Formula	Space group	Case	Method	Mean atomic volume [Å3/atom]	observed
CaPtP	P6_3/mmc, no. 194	-	GGA-PBEsol	20	-
TiGe2	I4/mmm	-	r²SCAN	16	TiGe2 (Fddd): volume = 15.97 Å³/atom (diffraction)
Al3GaAs2Sb2	C2	-	GGA-PBEsol	26	-
Ca2YAgSe4	P2/m, no. 10	-	DFT-LDA	23	-
Ti3S5Se	P3m1, no. 156	-	rVV10	20	-
Rh3Ir	Pm-3m, no. 221	-3% uniaxial strain parallel to [001]	optB88-vdW	14	-
BaSe	R3m, no. 160	-	AM05	35	BaSe (Fm-3m): volume = 35.94 Å³/atom (diffraction)
CaIr2SiP	I4mm, no. 107	-	DFT-LDA	16	-
BiTlF6	R-3	-	GGA-PBEsol	19	-
LaInS2	Pmma, no. 51	-	HSE	25	-
Rh2Cd3AuZn6	I4mm, no. 107	-	HSE	16	-
Y6PdPtAg4	I4/mmm, no. 139	-	BEEF-vdW	24	-
AgBC4P4	P-43m, no. 215	-	GGA-PBEsol	27	-
hcp Ag	P63/mmc	-	SevenNet-l3i5 (machine-learned potential)	18	volume = 17.81 Å³/atom (diffraction)
TaNb2Si3C6	P3m1, no. 156	-	MS2	12	-
Rb2CaCl2I2	I4/mmm	at 1.5 GPa	DFT-LDA	33	-